- In₄GaPSb₄ (space group Cm, No. 8), biaxially strained by -2% in the (010) plane: PET-MAD-S 1.6+D3(BJ) (machine-learned potential) volume per atom 30.4 Å³/atom
- WNbS₃Se (space group P3m1, No. 156): optB88-vdW heat of formation -1.05 eV/atom
- SnAg₂Cu (space group Fm3̄m, No. 225), pressurized to 12 GPa: DFT (LDA) calculated E_gap 0.00 eV
- BaSrHf2O6 (space group P4/mmm), +2% uniaxial strain along [010]: DFT-r2SCAN (remark: doubtful) directionally averaged hole effective mass (harmonic mean) 1.324 mₑ
- CdAuSb (space group P4/nmm): MACE-MPA-0 (machine-learned potential) heat of formation 0.00 eV/atom
- InGaNAs (space group P3m1, No. 156): PBE+D3 K0 84 GPa
- TaNbS₅ (space group Imma, No. 74): DFT-PBE calculated E_gap 0.00 eV
- Cu3Au-type Pt₃Sn: revPBE volume per atom 16.9 Å³/atom [experimental value: volume 16.00 Å³/atom (diffraction)]
- KLaTi₂O₆ (space group Amm2, No. 38), +2% strain applied along the [100] axis: DFT-PBEsol calculated E_gap 1.86 eV
- Ta₂MoOs (space group Fm3̄m, No. 225): PET-OMat-S (machine-learned potential) longitudinal sound speed in the polycrystalline material 5.082 km s⁻¹, polycrystalline transverse sound velocity 2.752 km s⁻¹, θD from the mean sound velocity 359.5 K
- AlB₅N₆ (space group P6̄2m, No. 189), pressurized to 1 GPa: HSE06@PBE calculated Eg^dir 5.259 eV
- galena (lead sulphide) (space group Fm3̄m, No. 225), pressurized to 3 GPa: DFT-r2SCAN lattice parameter along the a axis 5.882 angstrom, volumetric mass density 7.809 g/cm³, ⟨dNN⟩ 2.941 angstrom, minimum first-shell coordination distance d_min of Pb 2.941 angstrom, maximum distance from Pb to its first-shell neighbors 2.941 angstrom, ΔV/V0 -4.580 % [experimental value: PbS (Fm-3m) at ambient pressure: density 7.57 g/cm³ (295.55 K, synthetic); PbS (cubic, Fm-3m) at ambient pressure: a = 5.936 Å (299 K)]
- Ni₃Cu₃Sn₂ (space group Pmm2, No. 25), biaxially strained by -1% in the (001) plane: DFT-PBE calculated E_gap 0.00 eV
- ordered AlP₀.₅As₀.₅ (space group R3̄m, No. 166), biaxially strained by -1% in the (0001) plane: DFT-PBE lattice parameter along the a axis 3.600 angstrom, lattice parameter c 18.42 angstrom, volumetric mass density 3.853 g/cm³, ⟨dNN⟩ 2.556 angstrom, minimum first-shell coordination distance d_min of P 2.528 angstrom, maximum distance from P to its first-shell neighbors 2.528 angstrom
- TaC (space group P63/mmc): DFT-PBEsol K0 268 GPa [experimental value: TaC (Fm-3m): bulk modulus 330 GPa]
- CdHfO₂Se (space group P4/mmm, No. 123): DFT-PBEsol volumetric mass density 7.572 g/cm³, ⟨dNN⟩ 2.316 angstrom, lattice parameter along the a axis 3.996 angstrom, lattice parameter c 5.519 angstrom, average nearest-neighbor distance at the 4-coordinate Hf site 1.998 angstrom